Simulation summary

Compound, Space group, Case, Method, Remark, Result, lab value
galena (PbS), Fm-3m, "(110) face, film thickness 6.4 Å", PW91, -, work function 4.33 eV, PbS (Fm-3m): work function = 4.8 eV
Ti2N2O(110) slab, Cmc21, film thickness 20.8 Å, DFT-HSE06, "doubtful: the cells may differ in a second way, such as a distortion that only some of them made, so their differences needn't come from the stated change", theoretical smallest direct gap 1.997 eV, -
bcc Au, -, -, DFT-r2SCAN, -, volume 17.6 Å³ per atom, "Au (Fm-3m): volume = 16.88 Å³/atom (293 K, diffraction)"
HfTiS2Se2, -, "Br substituting for S in a sheet, under -1.6% of biaxial strain in its plane, 8.33% Br", DFT-PBEsol, -, height between the outermost atoms 3.282 Å; mean distance from the doped site to its 3 nearest neighbours 2.733 Å; change in area per atom 0.000 %, -
Fe2SeTe, P-6m2, -, DFT-PBE, -, density of states within about 0.2 eV of the Fermi level 1.026 states/eV per atom; mean Fermi velocity 2.859 10⁵ m/s; spin polarisation near the Fermi level -48.82 %; largest spin moment on one atom 2.361 μB, -
Ti2OS2, P-6m2, -, DFT-PBEsol, -, energy of formation -1.92 eV per atom, -
stishovite (SiO2), -, "(001) face, film thickness 6.7 Å", HSE06@PBE, -, theoretical band gap 4.29 eV, "bulk SiO2 (P42/mnm): optical gap = 8.75 eV (single crystal, 290 K, optical absorption threshold)"
Pb2SSe, R-3m, "(11-20) surface, 8.6 Å film", optB88-vdW, -, theoretical smallest direct gap 1.359 eV, "bulk PbS0.5Se0.5 (alloy, Fm-3m): band gap = 0.33 eV (300 K)"
Pt2GeSi, P4mm, -, MACE-MPA-0 (machine-learned potential), -, bulk modulus 179 GPa, -
akimotoite (MgSiO3), R-3, -, PBE0@PBE, -, theoretical band gap 8.40 eV, "MgSiO3 (enstatite, Pbca): band gap = 8.8 eV (300 K, normal-incidence specular reflectance)"
B1 ScS(110) slab, -, film thickness 5.5 Å, DFT-PBEsol, -, surface energy 1.13 J/m², -
Ca2WMoO8, C2, -, DFT-PBEsol, -, theoretical widest gap near the Fermi level 3.543 eV; theoretical gap between filled and empty levels 3.543 eV, -
intermetallic LuNi4Sn, F-43m, "neutral vacancy on the Sn sublattice, relative to the pure elements, supercell of 24 atoms", PET-OMat-S (machine-learned potential), -, defect formation energy 1.54 eV, -
Al3GaTeSe3, Cm, -, DFT (LDA), doubtful: it includes the strain energy of another functional's geometry, energy of formation -0.56 eV per atom, -
WTiO4, I-4m2, "(100) surface, 3.9 Å film", WC, -, density of states within about 0.2 eV of the Fermi level 0.482 states/eV per atom, -
nickel tin bromide (NiSnBr6), R3, "isolated sheet, layer count 2", DFT-PBEsol, -, ionization potential 6.36 eV, -
intermetallic ScPdZn(100) slab, Cmcm, film thickness 8.5 Å, DFT-PBEsol, -, mean distance to the nearest neighbour 2.633 Å; distance between the film's outermost nuclei 6.344 Å; shortest distance between two atoms 2.595 Å, -
Mg6SSe2Te3, Cm, -, DFT-PBE, -, mean electron mass 0.21 electron masses, -
corundum-type In2O3, R-3c, "(0001) surface, 4.9 Å film", PBEsol+D3(BJ), -, electron affinity 4.64 eV, In2O3 (Ia-3): electron affinity = 4.5 eV
niobium nitride (NbN), -, "(10-10)-oriented film, roughly 8 angstroms thick", DFT-PBE, -, work function 3.58 eV, -
gallium niobium selenide (GaNb4Se8), F-43m, -, DFT-PBE, doubtful, density of states within about 0.4 eV of the Fermi level 0.491 states/eV per atom, -
NiAg3Cu4, Cm, -, DFT-PBEsol, -, volume 13.4 Å³ per atom, -
GaSb, I-4m2, "(100) surface, 8.3 Å film", PET-MAD-S 1.6 (machine-learned potential), -, surface energy 0.49 J/m², -
LaSiGeNbO8, I-4m2, -, WC, doubtful: it includes the strain energy of another functional's geometry, energy of mixing from LaSi2NbO8 and LaGe2NbO8 in the I-4m2 structure 12.26 meV/atom, -
yttrium oxide (Y2O3), R-3c, "(0001) face, film thickness 7.6 Å", HSE06@PBE, -, theoretical band gap 4.13 eV, bulk Y2O3 (Ia-3): band gap = 5.6 eV (approximate value)
anti-Th3P4-type La4Sb3, -, "neutral interstitial B atom, La-rich environment, 28 atoms per supercell", DFT-PBEsol, -, defect formation energy 1.47 eV, -
tin oxide (SnO), Pmn21, "isolated sheet, layer count 3", HSE06@PBE, -, theoretical smallest direct gap 2.870 eV, bulk SnO (P4/nmm): smallest direct gap = 2.5 eV
Mo4STe7, Pm, -, vdW-DF-cx, -, density of states within about 0.4 eV of the Fermi level 0.359 states/eV per atom, -
intermetallic CuAuSn, I4/mmm, -, DFT-PBEsol, -, lattice constant a 4.079 Å; lattice constant c 12.79 Å; density 11.84 g/cm³; mean distance to the nearest neighbour 2.667 Å; shortest distance between two atoms 2.634 Å, -
silver indium selenide (AgInSe2), P3m1, -, DFT-PBEsol, -, elastic constant C33 73.98 GPa; elastic constant C44 8.41 GPa, -
Co2NiCu, I4/mmm, -, SevenNet-l3i5 (machine-learned potential), -, energy of formation 0.05 eV per atom, -
copper oxide (CuO), P42/mmc, "(101) face, film thickness 7.7 Å", DFT-PBE, -, work function 5.39 eV, CuO (C2/c): work function = 5.34 eV (photoemission)